Q: What does PBEsol, at 300 K with vibrations give for Lu4PdGa12 [Im-3m]?
A: The atomic volume at room temperature with phonon contributions (PBEsol) is 17.73 Å³ per atom.

Task: estimate the r²SCAN result for YRuB2 [Pnma].
Answer: mass density 7.06 g/cc, energy above the lowest-energy combination of other phases 2 meV/atom, E_coh 6.35 eV/atom and DOS at EF 0.63 per eV per atom

Q: What does GGA-PBE give for CsBiSe2 [C2/c]?
A: The net spin moment is 0.00 Bohr magnetons per atom.

Task: estimate the r²SCAN result for geikielite (MgTiO3).
Answer: mass density 3.90 g/cc, energy above the lowest-energy combination of other phases -20 meV/atom and E_coh 6.22 eV/atom
In experiments on MgTiO3 (R-3), the density is 4 g/cm³ (hexagonal, approximate).

Task: estimate the r²SCAN+rVV10 result for Ge3Cl4F4 [C2].
Answer: E_form -1.70 eV/atom

Q: What does optB86b-vdW give for TeI3Br [Immm]?
A: The net spin moment is 0.00 Bohr magnetons per atom.

Task: estimate the r²SCAN result for ThZrN2S [P3m1].
Answer: V/N 17.0 Å³ per atom

Q: What does a Pourbaix diagram (r²SCAN, with tabulated energies of ions and oxides) give for BaMgIn3 [I-4m2] (pH: 7)?
A: The thermodynamic driving force for aqueous decomposition at pH 7 and a potential of 1.23 V is 5.04 eV/atom, the fraction of non-O, non-H atoms dissolved or released as gas at pH 7 and 1.23 V is 40 % and the volume of O-bearing solid corrosion products normalized to the volume of material consumed (pH 7, 1.23 V) is 1.3.